DFT results

Task: estimate the r²SCAN result for B2NP in P3m1 (+1.5% biaxial strain in the (11-20) plane).
Answer: (11-20) out-of-plane strain -0.507 %

Q: What does HSE give for GePb2Te3 in P-3m1?
A: The computed Eg (direct) is 1.028 eV.

Task: estimate the GGA-PBEsol result for PtTa3B4 in Pmmm.
Answer: θD from elastic constants 484.2 K

Task: estimate the r²SCAN result for ZnKCsSiTe4 in I222.
Answer: ΔHf -0.74 eV/atom

Q: What does GGA-PBEsol give for SnSr2 in Fm-3m?
A: The directionally averaged hole effective mass (harmonic mean) is 0.445 m₀, the GH is 16.25 GPa, the aggregate Young's modulus Y (VRH) is 40.54 GPa, the elastic tensor component C11 is 54.80 GPa and the elastic tensor component C12 is 12.71 GPa.

Task: estimate the r²SCAN result for NiGe in P4/nmm (-1.5% biaxial strain in the (110) plane).
Answer: cell volume per atom 12.7 Å³ per atom
Experimentally, unstrained NiGe (Pnma) has a volume of 13.40 Å³/atom (diffraction).

Q: What does mBEEF give for SrSiTeO6 in P-6c2?
A: The ΔHf is -2.41 eV/atom.

Q: What does HSE06+D3(BJ) give for TlK3Sr2O4 in Cm?
A: The directionally averaged hole effective mass (harmonic mean) is 2.067 m₀.

Task: estimate the r²SCAN result for Sc3MgO in Pm-3m (+3% shear strain between [110] and [001]).
Answer: density of states N(E) averaged over approximately EF ± 0.2 eV 0.525 states/eV per atom, energy relative to the unstrained structure 4.080 meV/atom and shear stress component 2.403 GPa

Q: What does PBEsol+D3(BJ) give for PbSrSO6 in P312 (on the lattice of SrGeSO6)?
A: The computed Eg is 2.80 eV.

Q: What does GGA-PBEsol give for GaInMn6C2 in Fm-3m (+2% uniaxial strain along [001])?
A: The cell volume per atom is 11.2 Å³ per atom.

Q: What does r²SCAN+rVV10 give for AlIn6P4As3 in R3m?
A: The cell volume per atom is 25.8 Å³ per atom.

Q: What does HSE give for AlAg2LiF6 in Fm-3m?
A: The cell volume per atom is 11.5 Å³ per atom.

Task: estimate the r²SCAN result for Cu2ZnGeSe3Te in Cm.
Answer: density of states N(E) averaged over approximately EF ± 0.4 eV 0.097 states/eV per atom and maximum phonon frequency at Γ (simulation cell) 253.4 1/cm

Q: What does LDA give for PbGeTe4 in I422 (-0.5% biaxial strain in the (001) plane) (remark: without LO-TO splitting)?
A: The maximum zone-center phonon frequency (no LO-TO splitting) is 162 1/cm.

Task: estimate the PET-MAD-S 1.6 (machine-learned potential) result for B3N2P in Imm2.
Answer: bulk modulus B 256 GPa